{"compound": "Sc₂Cd₃SnO₈", "space_group": "Cm", "system": "uniaxially strained by +3% along [001]", "method": "revTPSS", "directional harmonic mean hole mass ⟨1/m_h*⟩⁻¹ [m₀]": 3.904}
{"compound": "wurtzite gallium monophosphide", "space_group": "P6₃mc", "system": "ε_biax = +1.5% in the (112̄0) plane", "method": "PET-MAD-S 1.6 (machine-learned potential)", "softest optical mode frequency at q = 0 (negative if unstable) [1/cm]": 84.17}
{"compound": "Cs₄PbCl₆", "space_group": "R3̄c", "system": "ε_biax = -1.6% in the (112̄0) plane", "observed": "unstrained Cs4PbCl6 (R-3c): optical gap = 4.17 eV (polycrystal, optical absorption)", "method": "HSEsol", "theoretical band gap [eV]": 5.14}
{"compound": "SnZnO₂", "space_group": "P4mm", "method": "HSE06@PBE", "theoretical E_g (direct) [eV]": 2.488}
{"compound": "In₃GaSe₃S", "space_group": "P3m1", "system": "pressurized to 2 GPa", "method": "r²SCAN+D3(BJ)", "a [angstrom]": 3.861, "unit-cell parameter c [angstrom]": 16.11, "crystallographic density D_x [g/cm^3]": 5.457, "average nearest-neighbor distance ⟨d_NN⟩ [angstrom]": 2.547, "shortest center-to-vertex distance in the Ga coordination polyhedron [angstrom]": 2.485, "maximum first-shell bond length around gallium [angstrom]": 2.588}
{"compound": "rock-salt yttrium monoarsenide", "space_group": "Fm3̄m", "system": "uniaxially strained by -1.5% along [001]", "observed": "unstrained YAs (Fm-3m): volume = 24.21 Å³/atom (diffraction)", "method": "DFT (PBE)", "mean atomic volume [Å^3/atom]": 24.4}
{"compound": "Ta₂S₅", "space_group": "Pmmn", "method": "DFT (PBEsol)", "remark": "doubtful", "static k value": 15.2}
{"compound": "lanthanum copper oxytelluride (LaCuOTe)", "space_group": "P4/nmm", "observed": "a = 4.178 Å (single crystal, 153 K, single-crystal X-ray diffraction)", "method": "r2SCAN meta-GGA", "crystallographic density D_x [g/cm^3]": 7.029, "average nearest-neighbor distance ⟨d_NN⟩ [angstrom]": 2.524, "a [angstrom]": 4.176, "unit-cell parameter c [angstrom]": 9.377, "mean bond length between the Te site and its 4 nearest neighbours [angstrom]": 2.648}
{"compound": "SiGe₇", "space_group": "Pmm2", "system": "ε_biax = +0.5% in the (001) plane", "method": "MACE-MPA-0 (machine-learned potential)", "strain energy per atom [meV atom⁻¹]": 0.594, "⟨σ_∥⟩ (tension positive) [GPa]": 0.814}
{"compound": "InGa4P5", "space_group": "Imm2", "method": "GFN1-xTB (tight binding)", "mean atomic volume [Å^3/atom]": 23.0}
{"compound": "CdCrMnO₄", "space_group": "C2/c", "system": "[100], [010] shear strain component = +5.4%", "method": "AM05", "net magnetic moment μ [μ_B/atom]": 0.00}
{"compound": "Re₂FeCu", "space_group": "Pmm2", "method": "MACE-MPA-0 (machine-learned potential)", "isotropic shear modulus μ (Hill approximation) [GPa]": 75.91, "Hill-averaged Young's modulus [GPa]": 207.8, "VRH Poisson's ratio": 0.369, "polycrystalline P-wave velocity [km/s]": 4.887, "speed of sound (shear waves, polycrystal) [km/s]": 2.229, "θ_D from the mean sound velocity [K]": 315.2}
{"compound": "CrMoN₂", "space_group": "P3̄m1", "method": "DFT (PBE)", "remark": "doubtful", "mean atomic volume [Å^3/atom]": 9.1}
{"compound": "β-Y2Si2O7", "space_group": "C2/m", "system": "+3.38% shear strain between [010] and [100]", "method": "PBEsol0", "theoretical band gap [eV]": 7.14}
{"compound": "V₆CN₅", "space_group": "P2/m", "method": "GFN1-xTB (tight binding)", "mean atomic volume [Å^3/atom]": 8.4}
{"compound": "PtNi₃GeSi₃", "space_group": "Pm", "system": "uniaxially strained by -1% along [100]", "method": "r2SCAN meta-GGA", "mean atomic volume [Å^3/atom]": 13.0}
{"compound": "CdGeI4", "space_group": "Pm", "system": "-2.25% uniaxial strain along [010]", "method": "PBE+D3(BJ)", "maximum first-shell bond length around iodine [angstrom]": 3.022, "average lateral strain [%]": 0.626}
{"compound": "diplatinum silicide (Pt₂Si)", "space_group": "I4/mmm", "system": "+1% biaxial strain parallel to (001), zero out-of-plane strain", "method": "DFT (PBEsol)", "remark": "without LO-TO splitting", "highest-frequency Γ mode without LO–TO splitting [1/cm]": 327}
{"compound": "MnPt₄Ni₃", "space_group": "P4mm", "method": "DFT-LDA", "net magnetic moment μ [μ_B/atom]": 0.67}
{"compound": "LaCoAl₄", "space_group": "Pmma", "system": "uniaxially strained by -1.6% along [001]", "method": "DFT (PBEsol)", "density of states within about 0.4 eV of the Fermi energy [states/eV per atom]": 0.300, "strain energy per atom [meV atom⁻¹]": 2.147, "uniaxial tensile stress (negative in compression) [GPa]": -2.447}
{"compound": "Sr₂CuCrO₄", "space_group": "P4/mmm", "method": "PET-OMat-S (machine-learned potential)", "remark": "not the ground state", "mean atomic volume [Å^3/atom]": 14.0}
{"compound": "RbKLa2Te4", "space_group": "C2/m", "method": "DFT (PBE)", "theoretical band gap [eV]": 1.70}
{"compound": "6H-SiC", "space_group": "P63mc", "system": "+1.5% biaxial strain in the (0001) plane", "observed": "unstrained SiC (6H, P63mc): hole mass = 1 m_e", "method": "GLLB-SC", "directional harmonic mean hole mass ⟨1/m_h*⟩⁻¹ [m₀]": 0.613}
{"compound": "LuFe₁₀Si₂", "space_group": "Immm", "method": "DFT (PBE)", "a [angstrom]": 4.734, "length of lattice vector b [angstrom]": 8.236, "unit-cell parameter c [angstrom]": 8.296}